Simulation summary

| Formula | Symmetry | System | experiment | Theory | Result |
|---|---|---|---|---|---|
| Sc2ZrC2Cl2 | R-3m | - | - | HSE06 | calculated electronic band gap 0.09 eV |
| CoFeO(PO4) | C2/c | - | - | HSE06 | calculated electronic band gap 2.78 eV |
| Na2PS3 | C2/m | - | - | r2SCAN | net magnetization 0.00 μB per atom |
| Na2Li3Ta5S10 | R3m | - | - | r2SCAN | net magnetization 0.00 μB per atom |
| MgAl2SiN4 | I-4 | - | - | r2SCAN | ρ 3.22 g cm⁻³; energy relative to competing phases 77 meV per atom; E_coh 5.51 eV/atom |
| Cr2Mo2N5 | I4/mmm | - | - | r2SCANh | calculated electronic band gap 0.00 eV |
| rhombohedral LaAlO3 | - | - | formation enthalpy -3588 kJ/mol for La2Al2O6 (298 K) | r2SCANh | ΔE_f -3.65 eV/atom |
| GePH2 | I41 | - | - | r2SCAN | V/N 20.1 Å³/atom |
| MnCm2O4 | I4/mmm | - | - | r2SCAN+U | ΔE_f -3.03 eV/atom |
| Ba2Sr(PO4)2 | R-3m | - | - | r2SCAN+rVV10 | ρ 5.05 g cm⁻³; energy relative to competing phases 10 meV per atom; E_coh 6.00 eV/atom |
| Ni2Os(CN)6 | P-31m | - | - | r2SCAN | V/N 13.0 Å³/atom |
| Cu(OH)F | P212121 | - | Cu(OH)F (P21/c): volume 9.87 Å³/atom (diffraction) | r2SCAN+rVV10 | V/N 8.5 Å³/atom |
| MnSnI4 | C2/m | - | - | r2SCAN+U+rVV10 | net magnetization 0.00 μB per atom |
| Hf2(CN2)N2 | P-3m1 | - | - | r2SCAN+rVV10 | net magnetization 0.00 μB per atom |
| Th2(CN2)N2 | P-3m1 | - | - | r2SCANh | net magnetization 0.00 μB per atom |
| Ba3SrTa2O9 | P-3m1 | - | - | r2SCAN | ρ 7.16 g cm⁻³; energy relative to competing phases -31 meV per atom; E_coh 6.57 eV/atom |
| Be2(CO3)F2 | P321 | - | - | r2SCAN+rVV10 | V/N 9.2 Å³/atom |
| ramsdellite MnO2 | Pnma | - | MnO2 (P42/mnm): band gap 0.26 eV (powder) | PBE | calculated electronic band gap 0.83 eV |
| RbFeCl3 | C2/c | - | RbFeCl3 (P63/mmc): ordered moment 2 μB (for Fe, 1.6 K, neutron powder diffraction) | r2SCAN+U | maximum on-site magnetic moment 3.60 μB; J_s 0.00 T; energy of the lowest non-ferromagnetic order relative to the ferromagnetic state -1 meV per magnetic atom |
| NaLiBe2N2 | P2/c | - | - | r2SCAN+rVV10 | net magnetization 0.00 μB per atom |
| LiGeBO3 | P-3 | - | - | HSE06 | calculated electronic band gap 4.23 eV |
| La4O4Br3Cl | Amm2 | - | - | HSE06 | net magnetization 0.00 μB per atom |
| BaNiPdAs2 | I4/mmm | - | - | r2SCAN | ΔE_f -0.79 eV/atom |
| W2CrReB4 | Pmm2 | - | - | r2SCAN | maximum on-site magnetic moment 1.97 μB; J_s 0.00 T; absolute DOS spin polarization at E_F 0.0 %; energy of the lowest non-ferromagnetic order relative to the ferromagnetic state -30 meV per magnetic atom |
| Be4MnN4F | I-4 | transition: Curie | - | r2SCAN linear response, mean field | MFA Curie temperature from linear-response J_ij 79 K |
| C15 ZrCo2 | - | NSP calculation | ZrCo2 (Fd-3m): volume 13.89 Å³/atom (diffraction) | PBE | V/N 13.7 Å³/atom |
| YInF6 | R-3 | - | - | r2SCAN | G 15 GPa; Young's modulus E 24 GPa |
| LaRh2P2 | I4/mmm | - | - | r2SCAN | ρ 7.59 g cm⁻³; energy relative to competing phases 58 meV per atom; E_coh 5.49 eV/atom; total density of states (TDOS) at E_F 0.84 per eV per atom |
| Pt(O2)F6 | P-1 | - | - | r2SCAN | maximum on-site magnetic moment 0.53 μB; J_s 0.00 T; absolute DOS spin polarization at E_F 100 %; energy of the lowest non-ferromagnetic order relative to the ferromagnetic state 15 meV per magnetic atom |
| CrV3Se3S | P1 | - | - | r2SCAN | V/N 17.9 Å³/atom |
| Cs2TlAgBr6 | Fm-3m | - | - | r2SCAN+rVV10 | ρ 5.21 g cm⁻³; energy relative to competing phases -7 meV per atom; E_coh 2.81 eV/atom; total density of states (TDOS) at E_F 0.15 per eV per atom |
| CoSbS | P3m1 | - | - | r2SCAN | net magnetization 0.00 μB per atom |